Crystal, Symmetry, Case, measured, Method, Remark, Result
In2Se3, Cm, -, "In2Se3 (alpha (3R), rhombohedral layered, R3m): band gap 1.25 eV (300 K, scanning tunnelling spectroscopy)", RS-DDH, -, calculated band gap 1.25 eV
trigonal Lu3AsS2, P-3m1, -, -, DFT (PBEsol), without LO-TO splitting, top zone-centre optical mode 296 1/cm
monoclinic In2PAs, P2_1/m, -, -, DFT-LDA, -, softest optical mode frequency at q = 0 (negative if unstable) 38.15 1/cm
orthorhombic RuTi3, Immm, with the lattice vectors of Zr3Ru, -, DFT (PBEsol), -, softest optical mode frequency at q = 0 (negative if unstable) 80.23 1/cm
trigonal SnInAuPd2, P3m1, -, -, r2SCAN meta-GGA, -, volume 19.3 Å³ per atom
orthorhombic Sb2Te5, Fdd2, -, -, MACE-MPA-0 (machine-learned potential), -, volume 43.3 Å³ per atom
ZnTi2N MAX phase, -, -1.2% strain applied along the [1-100] axis, -, DFT (PBEsol), -, "density of electronic states g(E) within roughly 0.2 eV on either side of the Fermi level 0.557 states/eV per atom; energy relative to the unstrained structure 1.725 meV/atom; σ (uniaxial, tension positive) -3.302 GPa"
Cu2ZnSnS3Se, P1, -, -, r2SCAN meta-GGA, -, volume 20.6 Å³ per atom